First-principles data

crystal	space group	functional	result	experiment
Li4InGe	P-6m2	GGA-PBE	mass density 3.447 g/cm3; mean NN distance 2.648 Å; cell parameter a 4.618 Å; unit-cell parameter c 5.613 Å; mean distance between the Li site and its first-shell neighbors 2.939 Å	-
La1 O6 Sn2 Ta1	C2/m	GGA-PBE	mass density 6.785 g/cm3; mean NN distance 2.098 Å; cell parameter a 9.986 Å; lattice parameter b 5.778 Å; unit-cell parameter c 6.641 Å; angle β between the conventional lattice vectors a and c 123.4 °	-
SnMo2ReS8	P3m1	PBE+D3(BJ)	mass density 5.651 g/cm3; mean NN distance 2.444 Å; cell parameter a 3.284 Å; unit-cell parameter c 23.70 Å; average Sn-site bond length (6 nearest neighbors) 2.525 Å	-
Mn1 O3 V1	R3c	GGA-PBEsol	mass density 5.750 g/cm3; mean NN distance 1.906 Å; cell parameter a 4.641 Å; unit-cell parameter c 14.29 Å; average Mn-site bond length (6 nearest neighbors) 1.942 Å	-
tetragonal rutile tin(IV) oxide	-	GGA-PBE	mass density 6.599 g/cm3; mean NN distance 2.093 Å; cell parameter a 4.833 Å; unit-cell parameter c 3.247 Å; average Sn-site bond length (6 nearest neighbors) 2.094 Å	density 6.95 g/cm³ (298 K), a = 4.75, c = 3.19 Å (rutile type)
ordered ScAl0.5Ga0.5Sb2	P3m1	GGA-PBEsol	mass density 4.364 g/cm3; mean NN distance 2.708 Å; cell parameter a 4.422 Å; unit-cell parameter c 45.41 Å; average Sb-site bond length (4 nearest neighbors) 2.754 Å	-
indium trichloride (InCl3)	R-3c	r2SCAN meta-GGA	mass density 3.718 g/cm3; mean NN distance 2.541 Å; cell parameter a 6.293 Å; unit-cell parameter c 17.28 Å; average Cl-site bond length (2 nearest neighbors) 2.541 Å	InCl3 (C2/m): density 3.46 g/cm³ (298 K)
C1 Hf1 N1 Ta1	R3m	GGA-PBEsol	mass density 14.26 g/cm3; mean NN distance 2.219 Å; cell parameter a 3.162 Å; unit-cell parameter c 15.55 Å; average Ta-site bond length (6 nearest neighbors) 2.223 Å	-
Ba5 Si3	I4/mcm	GGA-PBE	mass density 4.234 g/cm3; mean NN distance 3.227 Å; cell parameter a 8.488 Å; unit-cell parameter c 16.79 Å; mean distance between the Ba site and its first-shell neighbors 3.525 Å	-
calcite-type vanadium(III) borate	-	GGA-PBE	mass density 4.005 g/cm3; mean NN distance 1.518 Å; cell parameter a 4.637 Å; unit-cell parameter c 14.66 Å; average V-site bond length (6 nearest neighbors) 2.038 Å	a = 4.573, c = 14.32 Å (diffraction)
ordered W0.5Mo0.5BiCl	P-6m2	rVV10	mass density 9.156 g/cm3; mean NN distance 2.770 Å; cell parameter a 3.302 Å; unit-cell parameter c 14.76 Å; average Bi-site bond length (3 nearest neighbors) 2.956 Å	-
Ba2MgGe2O7	P-421m	r2SCAN meta-GGA	mass density 4.722 g/cm3; mean NN distance 1.925 Å; cell parameter a 8.387 Å; unit-cell parameter c 5.562 Å; average Mg-site bond length (4 nearest neighbors) 1.962 Å	-